Simulation summary

Compound  Symmetry  Case  measured  Theory  Remark  Result
Hf4BNO2  P2/m  -  -  DFT-PBEsol  -  V/N 12.0 Å^3/atom
indium (In)  -  (10-11)-oriented slab, approximately 12 Å thick, with Sb on the outermost In sites  -  BLYP  -  work function 3.96 eV
B1 barium telluride  -  (110)-oriented surface, t_film = 17.5 Å  BaTe (cubic, Fm-3m): ionisation energy = 4.8 eV (298 K, photoelectric threshold)  HSE06@PBE  -  valence band maximum below the vacuum level 4.42 eV
In4Ga2Al3Sb3As6  Cm  -  -  PBE+D3(BJ)  doubtful: it includes the strain energy of another functional's geometry  enthalpy of formation -0.17 eV atom⁻¹
SnSi2Ge3  Imm2  (010)-oriented surface, 18.2-Å-thick slab passivated with hydrogen  -  DFT (LDA)  -  valence band maximum below the vacuum level 3.99 eV
diiron boride (Fe2B)  I4/mcm  point defect V_Fe^{0}, Fe-rich limit, 24-atom supercell  -  MACE-MPA-0 (machine-learned potential)  -  defect formation energy 1.98 eV
Mg8S6SeTe  Cm  point defect Al_Mg (site 6 of 8), x_Al = 12.5%  -  DFT-PBEsol  -  calculated maximum bandgap in the neighbourhood of the Fermi energy 1.191 eV; calculated energy of the lowest unoccupied state relative to the highest occupied state 0.000 eV
CsRbAgInBr6  F-43m  -  -  DFT-PBE  -  largest normal-mode wavenumber at the simulation cell's Brillouin-zone center 158.5 1/cm
alumina (Al2O3)  R-3  (11-20)-oriented surface, t_film = 9.6 Å  Al2O3 (phase not stated): electron affinity = 1.92 eV  DFT-PBEsol  -  electron affinity (EA) 3.66 eV
PdAuSn8  C222  -  -  DFT-PBE  doubtful  density of electronic states g(E) within roughly 0.2 eV on either side of the Fermi level 0.408 states/eV per atom
ScBC  P6_3/mmc  (11-20)-oriented surface, t_film = 8.7 Å  -  DFT-r2SCAN  -  work function 3.40 eV
W3S5Se  -  point defect V_W^{0} (next to 4 S and 2 Se) in a sheet, relative to the pure elements, supercell of 27 atoms  -  PET-OMat-S+D3(BJ) (machine-learned potential)  -  defect formation energy 5.39 eV
ZrNb3C2N2  P3m1  (11-20)-oriented surface, t_film = 4.6 Å  -  DFT-PBEsol  -  density of electronic states g(E) within roughly 0.2 eV on either side of the Fermi level 0.730 states/eV per atom
MoSSe  P6_3mc  point defect Bi_S, substituted fraction x = 1/8  -  PBE+D3(BJ)  doubtful: the moment doesn't fit the electron count, so bands are partly filled on this k-mesh  total magnetization of the cell 0.849 μ_B; largest single-site spin moment (m_max) 0.125 μ_B
HfRh3  Pm-3m  -  -  vdW-DF-cx  -  density of electronic states g(E) within roughly 0.4 eV on either side of the Fermi level 0.916 states/eV per atom
L10 FeNi  P4/mmm  (110)-oriented surface, t_film = 8.7 Å  -  AM05  -  magnetic moment per atom 1.68 Bohr magnetons per atom
WMo2  Fmmm  (001)-oriented surface, t_film = 6.7 Å  -  optB88-vdW  -  calculated energy gap 0.00 eV
rutile-type zirconia  P4_2/mnm  (001)-oriented surface, t_film = 6.5 Å  bulk ZrO2 (monoclinic, P21/c): smallest direct gap = 5.3 eV (electron energy loss spectroscopy)  DFT-PBEsol  -  calculated lowest direct bandgap 4.064 eV
r-BN  R3m  sheet, 2 layers  BN (hexagonal (h-BN), P63/mmc): smallest direct gap = 6.45 eV (film, doped, 300 K, photocurrent excitation spectroscopy)  r²SCAN+rVV10  -  calculated lowest direct bandgap 5.204 eV
Ga2PN  C2/m  -  -  DFT-PBEsol  doubtful: it relaxed to a cell whose proportions differ from the given one's by over 8%  calculated energy gap 0.00 eV
germanium diselenide (GeSe2)  I-42d  -  GeSe2 (amorphous): optical gap = 2.2 eV (optical absorption)  DFT-HSE06  -  calculated maximum bandgap in the neighbourhood of the Fermi energy 2.519 eV; calculated energy of the lowest unoccupied state relative to the highest occupied state 2.519 eV
PtSn4  Ccce  (001)-oriented surface, t_film = 12.8 Å  -  DFT-PBEsol  -  surface formation energy 0.78 J/m2
alpha-cristobalite silica  -  (100)-oriented surface, t_film = 7.6 Å  SiO2 (phase not stated): mean surface energy = 0.3 J/m²  SevenNet-0+D3(BJ) (machine-learned potential)  -  surface formation energy 0.79 J/m2
InAl2PAs2  Imm2  (100)-oriented surface, t_film = 8.2 Å  -  AM05  -  valence band maximum below the vacuum level 5.24 eV